DFT results

| crystal | symmetry | case | method | result | measured |
|---|---|---|---|---|---|
| lead cadmium sulfide (PbCd3S4) | Pm | - | PBEsol | strong optical absorption onset E_onset at 10 μm⁻¹ 2.236 eV; R(589 nm) 27.24 %; optical constant n at 589 nm 3.137; optical extinction coefficient at a wavelength of 589 nm 0.362; optical constant n at 193 nm 1.840; optical extinction coefficient at a wavelength of 193 nm 1.781 | - |
| Cd2Ag3AsO6 | C2/m | - | PBEsol | bulk modulus K 117 GPa | - |
| Na2CoSe2 | Ibam | spins 120° spiral | PBEsol | mean NN distance 2.594 angstrom | - |
| lithium strontium silver oxide (LiSr2AgO4) | P4/mmm | - | B3PW91 | volume 14 Å^3/atom | - |
| zirconium nickel zinc silicide (ZrNiZnSi2) | I-4m2 | - | r²SCAN+rVV10 | volume 14 Å^3/atom | - |
| SnSb3 | R-3m | -2% uniaxial strain along [11-20] | PBEsol | DOS within ~0.2 eV of EF 0.367 states/eV per atom; elastic strain energy 2.126 meV per atom; applied uniaxial stress (σ > 0 for tension) -1.212 GPa | - |
| C2N2Se3 | Pnma | - | PET-OMAD-S+D3(BJ) (machine-learned potential) | volume 19 Å^3/atom | volume = 21.99 Å³/atom (diffraction) |
| palladium iron chloride (PdFeCl4) | I-4 | AFM ↑↑↓↓ | sX-LDA | largest local magnetic moment (spin contribution) 4.350 Bohr magnetons | - |